| Crystal | Symmetry | Case | Method | Result | measured |
|---|---|---|---|---|---|
| monoclinic YBiCu2Te4 | P2/m | - | evGW@r2SCAN | calculated min. direct gap 1.741 eV; median optical excitation energy 3.544 eV | - |
| rhombohedral Sr<sub>3</sub>Bi<sub>2</sub>Se<sub>6</sub> | R-3m | +2.4% strain along [1-100], no Poisson relaxation | HSE06+D3(BJ) | calculated min. direct gap 1.238 eV | - |
| monoclinic ZnCd<sub>3</sub>S<sub>4</sub> | Pm | - | PBEsol+D3(BJ) | calculated min. direct gap 1.110 eV | - |
| orthorhombic BaYAgSe<sub>3</sub> | Cmcm | ε<sub>biax</sub> = -2% in the (001) plane | HSE06 hybrid DFT | calculated min. direct gap 2.420 eV | - |
| rhombohedral NiZnCl<sub>6</sub> | R-3 | - | HSE06 hybrid DFT | calculated min. direct gap 1.518 eV | - |
| rhombohedral Mg<sub>2</sub>LuBiO<sub>6</sub> | R3 | - | HSEsol | calculated min. direct gap 3.634 eV | - |
| monoclinic HgAlGaSe<sub>2</sub>Te<sub>2</sub> | C2 | - | HSE06 hybrid DFT | calculated min. direct gap 1.817 eV; hole effective mass (harmonic mean over directions) 0.314 m0 | - |
| Cs3RbK2As2 | P3m1 | on the lattice of Cs3RbK2Sb2 | HSE06 hybrid DFT | calculated min. direct gap 0.435 eV | - |
| YAuO2 | P63/mmc | +3% uniaxial strain along [11-20], other dimensions held | HSE06@PBE | calculated min. direct gap 3.455 eV | - |
| C9Fe3O9Te2 | P-1 | at 1 GPa | rVV10 | calculated min. direct gap 1.710 eV | - |
| chalcopyrite MgGeAs<sub>2</sub> | - | ε<sub>biax</sub> = +2.4% in the (100) plane | DFT-LDA | calculated min. direct gap 0.481 eV | - |
| rhombohedral LiTaO<sub>3</sub> | R-3c | - | HSE12s | calculated min. direct gap 5.074 eV | LiTaO3 (R3c): smallest direct gap = 4.9 eV (298 K) |
| tetragonal Al<sub>2</sub>SnTe | I-42d | in the unit cell of Al<sub>2</sub>SnSe | HSE06 hybrid DFT | calculated min. direct gap 1.573 eV; hole effective mass (harmonic mean over directions) 0.310 m0 | - |
| triclinic C<sub>16</sub>H<sub>4</sub>Cl<sub>4</sub>N<sub>4</sub> | P-1 | - | evGW0@r2SCAN | calculated min. direct gap 3.342 eV | - |
| Si3C4 | C2/m | - | DFT (PBEsol) | calculated min. direct gap 1.248 eV | - |
| triclinic C<sub>19</sub>H<sub>15</sub>NO<sub>6</sub>S<sub>4</sub> | P-1 | at 0.5 GPa | DSH | calculated min. direct gap 2.609 eV | - |
| BaCdSeTe | R3m | - | r2SCAN meta-GGA | calculated min. direct gap 1.636 eV | - |
| CdSnZn2O4 | Pmm2 | - | r2SCAN meta-GGA | calculated min. direct gap 1.418 eV | - |
| corundum-type In<sub>2</sub>O<sub>3</sub> | - | +2.25% [0001]/[1-100] shear strain | WC | calculated min. direct gap 1.172 eV | unstrained In2O3 (cubic bixbyite, Ia-3): band gap = 2.7 eV (single crystal, photoemission) |
| monoclinic MgHg<sub>3</sub>S<sub>4</sub> | C2/m | in the unit cell of MgHg<sub>3</sub>Se<sub>4</sub> | SCAN0 | calculated min. direct gap 2.615 eV | - |
| β-acetonitrile (C<sub>2</sub>H<sub>3</sub>N) | - | at 3 GPa | HSE06+D3 | calculated min. direct gap 7.939 eV; hole effective mass (harmonic mean over directions) 1.424 m0 | - |
| rhombohedral AlSCl | R3m | - | DD-r2SCANH | calculated min. direct gap 6.506 eV; median optical excitation energy 10.67 eV | - |
| Lu2ScAlO6 | C2/m | -1.5% uniaxial strain along [010] | HSE06 hybrid DFT | calculated min. direct gap 5.519 eV; hole effective mass (harmonic mean over directions) 1.117 m0 | - |
| monoclinic CoSCl | C2/m | in the unit cell of VSCl | HSE06 hybrid DFT | calculated min. direct gap 2.760 eV | - |
| hexagonal Mg<sub>4</sub>Nb<sub>2</sub>O<sub>9</sub> | P6<sub>3</sub>/m | - | r2SCAN meta-GGA | calculated min. direct gap 4.499 eV | - |
| CBr2Se4 | Pna21 | at 1.5 GPa | rVV10 | calculated min. direct gap 1.002 eV | - |
| SnCd5STeSe4 | Cm | on the lattice of Pb5SnSTeSe4 | DFT (PBEsol) | calculated min. direct gap 0.934 eV | - |
| perovskite MgGeO<sub>3</sub> | - | - | r2SCANh | calculated min. direct gap 4.775 eV; median optical excitation energy 12.40 eV | MgGeO3 (Pbca): optical gap = 5.68 eV (polycrystal, 295 K, diffuse reflectance) |
| rhombohedral Cd<sub>5</sub>Zn<sub>2</sub>Se<sub>7</sub> | R3m | - | HSE06 hybrid DFT | calculated min. direct gap 1.574 eV | - |
| NaLaZr2O6 | R3 | -1.5% uniaxial strain along [1-100] | DFT (PBEsol) | calculated min. direct gap 4.037 eV | - |
| monoclinic AuTlI<sub>4</sub> | C2/m | at 1 GPa | HSEsol | calculated min. direct gap 0.900 eV; median optical excitation energy 2.781 eV | - |
| triclinic NO<sub>2</sub> | P-1 | at 1.5 GPa | HSE06+D3 | calculated min. direct gap 4.145 eV | - |